Simulation summary

HSE06 hybrid DFT run on Sc3NiAu2 in #123 finished: calculated band-gap energy = 0.0 eV
LC-ωPBE+SOC run on monoclinic BaCO3 in #11, at 4 GPa finished: calculated band-gap energy = 12.1 eV
HSE06 hybrid DFT run on AlGa3S2Se4 in #8 finished: calculated band-gap energy = 2.9 eV
DFT (PBEsol) run on LuAuOS in #67, on the lattice of LaAuOS finished: calculated band-gap energy = 0.3 eV
LDA (VWN) run on SrTl in Pm-3m finished: calculated band-gap energy = 0.0 eV
PBE0-1/3 run on Cd4Mg2Se3STe2 in C2 finished: calculated band-gap energy = 2.9 eV
HSE06 hybrid DFT run on Rb2BiSbO4 in C2 finished: calculated band-gap energy = 3.0 eV
HSE06 hybrid DFT run on Sc4In2N in I4/mmm finished: calculated band-gap energy = 0.0 eV
DD-r2SCANH run on KTlAgTaSe4 in I222 finished: calculated band-gap energy = 2.9 eV
r2SCAN meta-GGA run on BaGa2 in #227 finished: calculated band-gap energy = 0.0 eV
HSE06 hybrid DFT run on Ti4C3N in #123 finished: calculated band-gap energy = 0.0 eV
optB86b-vdW+U run on Rb2ZnO2 in #72, on the lattice of K2ZnO2 finished: calculated band-gap energy = 2.8 eV
HSE06 hybrid DFT run on V4WRu in #65, -3% biaxial strain in the (001) plane, other dimensions held finished: calculated band-gap energy = 0.0 eV
HSE06 hybrid DFT run on LaYMo2N6 in #38 finished: calculated band-gap energy = 1.7 eV
HSEsol run on Ga4AlAsP4 in R3m finished: calculated band-gap energy = 1.9 eV
vdW-DF3-opt1 run on Ca2IrGaN in #123 finished: calculated band-gap energy = 0.0 eV
DFT (PBEsol) run on anatase TiO2 in I41/amd, +1.6% biaxial strain in the (001) plane finished: calculated band-gap energy = 1.9 eV; vs experiment: unstrained TiO2 (anatase, I41/amd): band gap = 3.23 eV
HSE06 hybrid DFT run on Ca2AuN in #160, on the lattice of Sr2AuN (remark: doubtful: the result may have an error that comes from the set-up or the analysis) finished: calculated band-gap energy = 0.8 eV
PBEsol+DMFT run on Be2Ti in #191 finished: calculated band-gap energy = 0.0 eV; vs experiment: Be2Ti (Fd-3m): band gap = 0 eV (a metal, no gap)
HSE06 hybrid DFT run on ZnSiN2 in #160, +4.5% shear strain between [1-100] and [0001] finished: calculated band-gap energy = 2.0 eV
DFT-LDA run on LiYPdSn in #216 finished: calculated band-gap energy = 0.5 eV
HSE06 hybrid DFT run on CuBiW2O8 in P1 finished: calculated band-gap energy = 2.3 eV; vs experiment: band gap = 1.8 eV (powder, UV-visible absorption)
DFT-LDA run on V2NbMo in #123, on the lattice of V2NbFe finished: calculated band-gap energy = 0.0 eV
LDA (VWN) run on MgNi2Sb in Fm-3m finished: calculated band-gap energy = 0.0 eV